Calculated properties

Compound; Space group; Theory; Result; measured
D022 tantalum trialuminide; -; optB86b-vdW; volume per atom 15.8 Å3/atom; volume = 15.75 Å³/atom (293 K, diffraction)
Mg4S2SeTe; P4mm, No. 99; SCAN+rVV10; me* 0.33 m_0; -
HfTiNbPd; P4mm, No. 99; PBEsol; bulk elastic modulus 155 GPa; -
Cu6Zn2N; Fm-3m; PET-OMat-S (machine-learned potential); wavenumber of the lowest-lying optical phonon at the Brillouin zone centre (negative if imaginary) 46.50 1/cm; -